Simulation summary

Formula & Space group & Case & Theory & Remark & Result & observed \\
\hline
TiO2(B) & C2/m & Er substituting for Ti (6-fold site), 1 in 12 & r2SCAN0 & doubtful & calculated max. energy gap near E$_{F}$ 3.286 eV & TiO2 (TiO2 (B), C2/m): band gap = 3.0 eV (n-type) \\
rhombohedral Cs$_{2}$K$_{2}$ZnSb$_{2}$ & R$\bar{3}$m, no. 166 & substitutional Te on the Sb site, 1 of 8 replaced & hybrid DFT (HSE06) & - & calculated max. energy gap near E$_{F}$ 1.082 eV; calculated HOMO-LUMO gap 0.000 eV & - \\
Y3Sc2Al2N7 & C2/m & - & MS-B86bl & - & calculated max. energy gap near E$_{F}$ 0.362 eV; calculated HOMO-LUMO gap 0.362 eV & - \\
triclinic GaAl$_{5}$GeBN$_{8}$ & P1, no. 1 & near configuration & hybrid DFT (HSE06) & - & calculated max. energy gap near E$_{F}$ 1.957 eV; calculated HOMO-LUMO gap 1.350 eV & - \\
triclinic H$_{2}$InAsO$_{5}$ & P$\bar{1}$, no. 2 & - & hybrid DFT (HSE06) & - & calculated max. energy gap near E$_{F}$ 4.423 eV; calculated HOMO-LUMO gap 4.423 eV & - \\
monoclinic ZnAl$_{2}$SnN$_{4}$ & Pm, no. 6 & substitutional Bi on the Sn site, 1 of 4 replaced & hybrid DFT (HSE06) & doubtful & calculated max. energy gap near E$_{F}$ 0.787 eV & - \\
Li4TeO5 & P-1 & N substituting for O (site 5 of 5), 1 in 20 & PBEsol+D3(BJ) & doubtful & calculated max. energy gap near E$_{F}$ 1.719 eV & - \\
orthorhombic aluminum tetraoxycarbide & Cmc2$_{1}$, no. 36 & substitutional In on the Al site (site 2 of 3), 1 of 24 replaced & r2SCANh & - & calculated max. energy gap near E$_{F}$ 4.753 eV; calculated HOMO-LUMO gap 4.753 eV & - \\
trigonal Hf$_{3}$TiS$_{2}$Se$_{6}$ & P3m1, no. 156 & - & HSE06+D3(BJ) & - & calculated max. energy gap near E$_{F}$ 0.766 eV; calculated HOMO-LUMO gap 0.766 eV & - \\
tetragonal magnesium aluminum oxide & I4$_{1}$/amd, no. 141 & - & DFT (PBEsol) & - & calculated max. energy gap near E$_{F}$ 5.216 eV; calculated HOMO-LUMO gap 5.216 eV & - \\
wurtzite indium(III) phosphide & - & substitutional Nb on the In site, 1 of 18 replaced & hybrid DFT (HSE06) & - & calculated max. energy gap near E$_{F}$ 0.982 eV; calculated HOMO-LUMO gap 0.982 eV; net spin magnetic moment per cell 2 μB; highest spin moment of any atom 1.243 μB & InP (P63mc): band gap = 1.42 eV (nanostructure, 300 K, photoluminescence) \\
rhombohedral ScAlN$_{2}$ & R3m, no. 160 & - & evGW0@r2SCAN & - & calculated max. energy gap near E$_{F}$ 3.932 eV; calculated HOMO-LUMO gap 3.932 eV & - \\
orthorhombic Al$_{8}$As$_{7}$Sb & Pmm2, no. 25 & substitutional Hg on the Al site (site 6 of 6), 1 of 16 replaced & DFT (PBEsol) & - & calculated max. energy gap near E$_{F}$ 0.755 eV; calculated HOMO-LUMO gap 0.000 eV & - \\
2H-tungsten disulphide & P6$_{3}$/mmc, no. 194 & - & HSE06+D3(BJ) & - & calculated max. energy gap near E$_{F}$ 1.316 eV; calculated HOMO-LUMO gap 1.316 eV & band gap = 1.4 eV (layered van der Waals crystal, 300 K, ionic liquid-gated ambipolar transistor transfer curves) \\
tetragonal CdZn$_{3}$Se$_{4}$ & P$\bar{4}$m2, no. 115 & - & SCAN & - & calculated max. energy gap near E$_{F}$ 1.461 eV; calculated HOMO-LUMO gap 1.461 eV & CdZn3Se4 (alloy, F-43m): band gap = 2.46 eV (film, 15 K, photoluminescence) \\
monoclinic CsRb$_{3}$Zn$_{2}$Sn$_{2}$ & Pm, no. 6 & - & DFT-LDA & - & calculated max. energy gap near E$_{F}$ 0.343 eV; calculated HOMO-LUMO gap 0.343 eV & - \\
trigonal zinc hexafluorotitanate & P$\bar{3}$1c, no. 163 & substitutional vanadium on the Ti site, 1 of 6 replaced & r2SCAN+D3(BJ)-ATM & doubtful: the run may have ended in a false, metastable or unconverged electronic or spin state & calculated max. energy gap near E$_{F}$ 2.830 eV; calculated HOMO-LUMO gap 0.000 eV & - \\
monoclinic InAl$_{5}$P$_{4}$As$_{2}$ & Pm, no. 6 & neutral vacancy on the P sublattice (site 2 of 4), 24-site supercell & mBEEF & - & calculated max. energy gap near E$_{F}$ 0.659 eV; calculated HOMO-LUMO gap 0.000 eV & - \\
orthorhombic PbSn$_{3}$Te$_{4}$ & Cmmm, no. 65 & - & hybrid DFT (HSE06) & - & calculated max. energy gap near E$_{F}$ 0.305 eV; calculated HOMO-LUMO gap 0.305 eV & - \\
tetragonal Ca$_{4}$GeSe$_{5}$ & I4, no. 79 & - & DFT (r2SCAN) & - & calculated max. energy gap near E$_{F}$ 2.464 eV; calculated HOMO-LUMO gap 2.464 eV & - \\
BiTeO4 & P1 & As substituting for Bi (site 3 of 3), 1 in 8 & DD-RSH-CAM & - & calculated max. energy gap near E$_{F}$ 4.381 eV; calculated HOMO-LUMO gap 4.381 eV & - \\
tetragonal LiYB$_{4}$H$_{16}$ & P$\bar{4}$2m, no. 111 & neutral vacancy on the B sublattice, 44-site supercell & HSE06+D3(BJ) & - & calculated max. energy gap near E$_{F}$ 4.580 eV; calculated HOMO-LUMO gap 1.620 eV; net spin magnetic moment per cell 1 μB; highest spin moment of any atom 0.381 μB & - \\
rhombohedral Cd$_{3}$Zn$_{5}$Se$_{4}$Te$_{4}$ & R3m, no. 160 & - & HSE12s & - & calculated max. energy gap near E$_{F}$ 1.017 eV; calculated HOMO-LUMO gap 1.017 eV & - \\
triclinic Ag$_{13}$Al$_{2}$Ga$_{11}$O$_{26}$ & P$\bar{1}$, no. 2 & large pair separation & hybrid DFT (HSE06) & - & calculated max. energy gap near E$_{F}$ 2.164 eV; calculated HOMO-LUMO gap 2.164 eV; pair interaction energy (negative = attractive) -0.006 eV & - \\
rhombohedral MgZnIn$_{4}$O$_{8}$ & R3m, no. 160 & - & hybrid DFT (HSE06) & - & calculated max. energy gap near E$_{F}$ 2.860 eV; calculated HOMO-LUMO gap 2.860 eV & - \\
W$_{2}$FeLiO$_{8}$ & C2/c & neutral tungsten-site vacancy, 48-atom simulation cell & PBE0-1/3 & not the ground state & calculated max. energy gap near E$_{F}$ 2.649 eV; calculated HOMO-LUMO gap 2.649 eV; net spin magnetic moment per cell 14 μB; highest spin moment of any atom 3.544 μB & - \\
orthorhombic YScN$_{2}$ & Cmmm, no. 65 & substitutional P on the N site (site 4 of 4), 1 of 24 replaced & HISS & - & calculated max. energy gap near E$_{F}$ 1.275 eV; calculated HOMO-LUMO gap 1.275 eV & - \\
monoclinic Rb$_{3}$KCu$_{2}$P$_{2}$ & Pm, no. 6 & substitutional Ba on the K site, 1 of 6 replaced & BEEF-vdW & - & calculated max. energy gap near E$_{F}$ 1.102 eV; calculated HOMO-LUMO gap 0.000 eV & - \\
orthorhombic gallium tantalate & Cmmm, no. 65 & substitutional S on the O site (next to 1 Ga and 2 Ta), 1 of 16 replaced & hybrid DFT (HSE06) & - & calculated max. energy gap near E$_{F}$ 3.050 eV; calculated HOMO-LUMO gap 3.050 eV & undoped GaTaO4 (P2/c): band gap = 4.61 eV (powder, diffuse reflectance) \\
chalcopyrite cadmium silicon arsenide & - & substitutional Mo on the Cd site, x_Mo = 25% & mBEEF & - & calculated max. energy gap near E$_{F}$ 0.220 eV; calculated HOMO-LUMO gap 0.178 eV & undoped CdSiAs2 (chalcopyrite, I-42d): band gap = 1.6 eV (298 K) \\
hexagonal BeLa$_{3}$CrS$_{7}$ & P6$_{3}$, no. 173 & - & DD-r2SCANH & not the ground state & calculated max. energy gap near E$_{F}$ 2.096 eV; calculated HOMO-LUMO gap 2.096 eV; highest spin moment of any atom 2.941 μB & - \\
Ga2Al3PAs4 & R3m & neutral Al-on-P antisite, 70-atom cell & hybrid DFT (HSE06) & - & calculated max. energy gap near E$_{F}$ 0.770 eV; calculated HOMO-LUMO gap 0.692 eV & - \\